compound, space group, case, functional, remark, result, lab value
NaMg2InSe4, #121, "(100) slab, 12.5 Å thin film", DFT-HSE06, -, calculated smallest direct gap 2.165 eV, -
In2Ga2As3Sb, Cm, "(010) surface, 8.4 Å film", DFT-PBEsol, -, ionisation energy 4.86 eV, -
BaSrPtZn, #160, "Sr_Pt^× defect, supercell size: 28 atoms", DFT-HSE06, -, mean density of states in a window of roughly ±0.4 eV centred on EF 0.666 states/eV per atom, -
SrMgTiPt2, #119, "(100) slab, 4.3 Å thin film", r2SCAN+SOC, -, E_vac − EF 3.06 eV, -
MoRh3Al2, P4/mmm, "Fe substituting for Rh (13-fold site), 1 in 12", DFT-PBEsol, -, energy of substitution 0.73 eV, -
In6GaTe6Se, #8, "V_Te^× defect (site 4 of 6), supercell size: 42 atoms", mBEEF, -, mean density of states in a window of roughly ±0.4 eV centred on EF 0.348 states/eV per atom, -
Au2Cu3In, #189, "(10-10) slab, 17.0 Å thin film", DFT-r2SCAN, "doubtful: the cells may differ in a second way, such as a distortion that only some of them made, so their differences needn't come from the stated change", mean density of states in a window of roughly ±0.2 eV centred on EF 0.273 states/eV per atom, -
LaNiO6At, P312, "Zr substituting for La, 1 in 6", DFT-PBEsol, -, total spin moment per cell 0.933 Bohr magnetons; maximum site-projected spin moment 0.110 Bohr magnetons, -
cubic antiperovskite Sr3SnO, -, "Te_Sn defect, 1 of 8 replaced", DFT-PBEsol, doubtful, energy of substitution -0.33 eV, -
Ru2PtGa3, #123, "Ga_Ru^× defect, supercell size: 24 atoms", DFT-r2SCAN, -, average nearest-neighbor outward relaxation at the defect site 0.128 Å; largest host-atom relaxation distance 0.273 Å, -
paramelaconite (Cu4O3), -, "P_O defect (site 1 of 2), 1 of 12 replaced", PBEsol+DMFT, -, maximum long-time d-shell magnetic moment in the paramagnetic phase 0.771 Bohr magnetons; max. instantaneous d moment 0.946 Bohr magnetons, -
VCl3, P-31m, "neutral V vacancy, 24-atom cell", DFT (LDA), -, calculated largest energy gap near the Fermi level 1.123 eV; calculated energy separation between the highest filled and lowest empty states 0.000 eV, "VCl3 (R-3): band gap = 2.08 eV (film, 1 layer, 4.3 K, scanning tunnelling spectroscopy)"
Si6C5Ge, #21, -, DFT-HSE06, -, calculated largest energy gap near the Fermi level 0.894 eV; calculated energy separation between the highest filled and lowest empty states 0.894 eV, -
MnCoPtGa, -, "slab model of the (110) surface, ~8 Å thick", DFT-HSE06, -, magnetization M 1.45 μ_B/atom, -
Ba2ZnBi2, #36, -, vdW-DF-cx, doubtful: it includes the strain energy of another functional's geometry, formation enthalpy -0.78 eV/atom, -
Hf6C, #162, "B_C defect, 1 of 4 replaced", DFT-r2SCAN, -, unit-cell parameter a 5.607 Å; length of lattice vector c 5.223 Å; average nearest-neighbor distance at the 6-coordinate dopant site 2.311 Å; change in average atomic volume 0.771 %, -
ScRhCuAl, #216, "(110) slab, 8.7 Å thin film", HISS, -, E_vac − EF 3.98 eV, -
Sn4GeS4Se6, #8, "2D sheet, 1L", DFT (LDA), -, ionisation energy 6.26 eV, -
Co2Ni3Cu2, #107, "V_Co^× defect (next to 4 Co and 8 Ni), 35-site supercell, all Δμ = 0 relative to the elemental phases", DFT-PBEsol, -, energy of formation 1.84 eV, -
Hf5NbB4, P4/m, -, DFT (LDA), doubtful: it includes the strain energy of another functional's geometry, formation enthalpy -0.52 eV/atom, -
In2GaPSb2, #119, "(100) slab, 4.4 Å thin film", DFT-r2SCAN, -, mean nearest-neighbour (NN) spacing 2.565 Å; geometric slab thickness excluding atomic radii 4.026 Å; minimum interatomic distance 2.478 Å, -
Mg2CdHg4Te7, #8, -, B3LYP, -, calculated largest energy gap near the Fermi level 0.807 eV; calculated energy separation between the highest filled and lowest empty states 0.807 eV, -
cubic tantalum carbide, -, "Re_Ta defect, 1 of 16 replaced", DFT-r2SCAN, doubtful, energy of substitution 2.92 eV, -
SrHOBr, #12, "S_O defect, 1 of 8 replaced", DFT-HSE06, -, calculated largest energy gap near the Fermi level 5.002 eV; calculated energy separation between the highest filled and lowest empty states 5.002 eV, -
NbPtSi, #62, -, DFT (LDA), -, mean density of states in a window of roughly ±0.4 eV centred on EF 0.576 states/eV per atom, -
SrNiGe2, #63, -, N12, -, mean density of states in a window of roughly ±0.2 eV centred on EF 0.519 states/eV per atom, -
Cs2SnCl3Br, #107, "(100) slab, 13.7 Å thin film", DFT-PBEsol, -, ionisation energy 4.39 eV, -
Mg5La2Sc, #139, "(100) slab, 10.0 Å thin film", MACE-MPA-0 (machine-learned potential), -, surface energy γ 0.71 J/m2, -
Nb2AsP, C2, "Pb substituting for P (site 2 of 2), 1 in 9", DFT-HSE06, -, calculated energy separation between the highest filled and lowest empty states 0.000 eV, -
Sr3Cu2AgZn3, #190, -, BEEF-vdW, doubtful: it includes the strain energy of another functional's geometry, mixing energy relative to SrAgZn and SrCuZn in the P-62m structure -0.288 meV atom⁻¹, -
Fr2RbScF6, #225, "Ti_Sc defect, 1 of 4 replaced", DD-r2SCANH, doubtful, calculated largest energy gap near the Fermi level 6.454 eV, -
CoNiCu5, #107, "Fe_Ni defect, 1 of 5 replaced", DFT-r2SCAN, -, unit-cell parameter a 2.502 Å; length of lattice vector c 25.20 Å; average nearest-neighbor distance at the 12-coordinate dopant site 2.508 Å; change in average atomic volume 0.582 %, -